r2SCAN+D3(BJ)-ATM gives CaFAt (P4/nmm) a cell volume per atom of 26 A^3/atom. BEEF-vdW gives Zr2Co (I4/mcm) a cell volume per atom of 19 A^3/atom. In experiments on it, the volume is 18.62 Å³/atom (diffraction). r2SCAN+D3(BJ)-ATM gives Ti3RuCu4 (P4/mmm) a magnetic moment per atom of 0.0 μ_B/atom. HISS predicts that AuAgCu2 (P4/mmm) has a compression modulus of 120 GPa. PET-OMAD-S (machine-learned potential) predicts that Zn3Ge (Pm-3m) has a lowest optical phonon frequency at Γ (imaginary shown as negative) of 74.98 cm⁻¹. DFT (PBEsol) gives ScNi4Sb (F-43m) a G_Hill of 66.77 GPa, an E_Hill of 176.7 GPa, a second-order elastic constant C11 of 236.8 GPa, a second-order elastic constant C12 of 131.8 GPa, a second-order elastic constant C44 of 78.39 GPa and a VRH Poisson's ratio of 0.323. DFT (PBEsol) predicts that HgAsAlSeTe3 (P1) (remark: without LO-TO splitting) has a maximum zone-center phonon frequency (no LO-TO splitting) of 375 cm⁻¹. r2SCAN meta-GGA predicts that KRb3Pt2H4 (P-4m2) (-1.6% uniaxial strain along [100]) has a cell volume per atom of 26 A^3/atom. DFT (PBEsol) predicts that CdNbNi2 (P4/mmm) (on the lattice of CdNbPt2) (remark: without LO-TO splitting) has a maximum zone-center phonon frequency (no LO-TO splitting) of 197 cm⁻¹. BLYP predicts that PbZrO3 (P21/m) (at 12 GPa) has a cell volume per atom of 14 A^3/atom. Measurements on PbZrO3 (Pbam) at ambient pressure find a volume of 14.25 Å³/atom (300 K, diffraction). DFT (PBEsol) predicts that MoIr2Zn (P4/mmm) has a second-order elastic constant C13 of 208.2 GPa, a second-order elastic constant C33 of 337.9 GPa, a second-order elastic constant C44 of 164.4 GPa, a VRH Poisson's ratio of 0.282, a longitudinal sound speed in the polycrystalline material of 5.294 km/s and an isotropic aggregate V_S of 2.915 km/s. DFT-LDA gives NaAgF6 (R-3) (+2% uniaxial strain along [1-100], other dimensions held) a calculated minimum direct band gap of 1.112 eV. LDA (VWN) predicts that TiVGe2Si2 (F222) (on the lattice of TiNbGe2Si2) has an electronic density of states near the Fermi level (within about 0.2 eV) of 0.423 states/eV per atom. AM05 gives YSc4GaN6 (Pmmm) a calculated minimum direct band gap of 0.207 eV. DFT (PBEsol) predicts that V4ZnAlC2 (P-6m2) has a cell volume per atom of 12 A^3/atom. HSE06 hybrid DFT predicts that Al2B6N5P3 (P3m1) has a formation energy per atom of -0.5 eV atom⁻¹. r2SCAN meta-GGA gives LiSnF3 (R3m) a formation energy per atom of -2.7 eV atom⁻¹. DFT (PBEsol) gives K2PtP2 (Cmcm) a cell volume per atom of 26 A^3/atom. r2SCAN meta-GGA gives CoMo3 (Immm) (+1% uniaxial strain along [001]) a cell volume per atom of 15 A^3/atom. LAK predicts that L12 TiAl3 has an electronic density of states near the Fermi level (within about 0.2 eV) of 0.544 states/eV per atom, a mean Fermi velocity ⟨v_F⟩ of 5.510 10⁵ m/s and a total energy with respect to the I4/mmm structure of 22.30 meV per atom. DFT (PBEsol) gives NdIrSi3 (I4mm) a formation energy per atom of -0.9 eV atom⁻¹. HISS predicts that PbGeSi6 (Cm) has a cell volume per atom of 22 A^3/atom. PET-OMat-S (machine-learned potential) predicts that Ga3Al3Sb4As2 (P3m1) has a compression modulus of 51 GPa. r2SCAN+rVV10 gives PtAl4Si (P4/mmm) a cell volume per atom of 17 A^3/atom. PBEsol+D3(BJ) predicts that LiICl2 (P63/mmc) (remark: without LO-TO splitting) has a maximum zone-center phonon frequency (no LO-TO splitting) of 319 cm⁻¹. TPSS predicts that Mg6LaSc (P4/mmm) has a cell volume per atom of 24 A^3/atom. DFT (PBEsol) gives In3Al2As3Sb2 (R3m) (+1.5% biaxial strain in the (10-10) plane) a lowest optical phonon frequency at Γ (imaginary shown as negative) of 28.51 cm⁻¹. vdW-DF3-opt2 gives PtGe2 (Pnnm) a formation energy per atom of -0.3 eV atom⁻¹. DFT (PBEsol) predicts that CoPt3O6 (Cmmm) (at 8 GPa) (remark: not the ground state; without LO-TO splitting) has a maximum zone-center phonon frequency (no LO-TO splitting) of 760 cm⁻¹. DD-PBE0 predicts that Ag3TaSe4 (P-43m) has a calculated minimum direct band gap of 3.362 eV. r2SCAN meta-GGA gives Ta3As (Pm-3n) an electronic density of states near the Fermi level (within about 0.2 eV) of 0.410 states/eV per atom. r2SCAN meta-GGA predicts that CaO (P63/mmc) has a lattice constant a of 3.318 Å, a c lattice constant of 5.821 Å, a D_calc of 3.356 g cm⁻³, a nearest-neighbor distance averaged over all atoms of 2.406 Å and an average distance from Ca to its 6 nearest neighbors of 2.406 Å. Measurements on CaO (lime, cubic, Fm-3m) find a density of 3.4 g/cm³.